DFT results

Zr₃VAu₂ in No. 8 was studied in HSE06, where its D(E) averaged from about 0.2 eV below to about 0.2 eV above EF equals 0.529 states/eV per atom. Within HSE06, AgZn₂AlSe₄ in No. 6 is found to have a calculated direct band gap of 1.163 eV. SrSnS2 in Pmc21 was studied in PBEsol, where its ΔEf equals -1.35 eV atom⁻¹. FeZn5 in Cmmm was studied in PBEsol, where its D(E) averaged from about 0.2 eV below to about 0.2 eV above EF equals 0.398 states/eV per atom, its degree of spin polarisation around EF equals -31.47 % and its largest single-site spin moment (m_max) equals 1.963 μB. Sr2IrO4 in I4/mmm was studied in PBEsol (remark: doubtful), where its incompressibility equals 151 GPa. In experiments on Sr2IrO4 (I41/acd), the bulk modulus is 162 GPa (20 K, synchrotron powder XRD in a diamond anvil cell with helium). Within r2SCAN, HfCuGa₂ in No. 63 (under an applied pressure of 2 GPa) is found to have an a-axis length of 3.962 Å, a b-axis length of 9.833 Å, a lattice constant c of 6.328 Å, a ρ of 10.28 g/cm³, a mean nearest-neighbour (NN) spacing of 2.571 Å and a shortest Ga–neighbor distance in the first coordination shell of 2.495 Å. Within AM05, LaPt₂SbAs in No. 129 is found to have a D(E) averaged from about 0.2 eV below to about 0.2 eV above EF of 0.306 states/eV per atom. Within r2SCAN, Ti₆CSb in No. 148 is found to have an atomic volume of 16.2 Å³ per atom. C₄H₈N₂O₄ in No. 12 was studied in DD-r²SCANH, where its calculated direct band gap equals 6.771 eV. Within PBEsol, Ca₂ZrO₂Se₂ in No. 139 is found to have an atomic volume of 18.6 Å³ per atom. tetragonal rutile vanadium(IV) oxide (+1.5% axial strain in the [110] direction) was studied in r²SCAN+rVV10, where its D(E) averaged from about 0.2 eV below to about 0.2 eV above EF equals 0.461 states/eV per atom, its degree of spin polarisation around EF equals 100 % and its largest single-site spin moment (m_max) equals 1.145 μB. PtTi4Al5 in P4/m (+1.2% uniaxial strain along [001]) was studied in r²SCAN-L, where its atomic volume equals 15.7 Å³ per atom. Within rVV10, C5H5FBrN in P21/m (at 3 GPa) is found to have a hole effective mass (harmonic mean over directions) of 1.890 m_0. Pt₄CoCuAl₆ in No. 139 (-1% biaxial strain parallel to (001)) was studied in r2SCAN, where its perpendicular strain ε⊥ along the (001) normal equals 1.573 %. La₂S₂Te in No. 164 was studied in HSE06, where its calculated direct band gap equals 3.057 eV. Within HSE06, LaAgS in P4/nmm (remark: doubtful: it includes the strain energy of another functional's geometry) is found to have a ΔEf of -1.15 eV atom⁻¹. Within LDA, FeNi6Cu in P4/mmm is found to have a total magnetic moment per atom of 0.72 μ_B/atom. Within AM05, AgMnO₂ in No. 2 is found to have a largest single-site spin moment (m_max) of 3.016 μB. Pb₂AlNbO₆ in No. 225 was studied in r2SCAN (remark: doubtful), where its average electron effective mass equals 0.67 m_0. Within PBEsol, CaCu₃PdZn₂ in No. 42 (+0.8% biaxial strain parallel to (001)) is found to have an atomic volume of 15.0 Å³ per atom. Co₂Pt₅Ni₅ in No. 12 was studied in r2SCAN, where its ΔEf equals -0.11 eV atom⁻¹. Ba₃SrSi₂O₈ in No. 38 was studied in r2SCAN, where its calculated bandgap energy equals 3.71 eV. TiNbC in No. 164 (P3̄m1 configuration, 12% heteroatomic pairs) was studied in HSE06, where its calculated bandgap energy equals 0.00 eV. Within PET-OMat-S (machine-learned potential), FeSe₄ in No. 12 is found to have a lowest ω_opt(Γ) (< 0 if imaginary) of 102.1 cm⁻¹.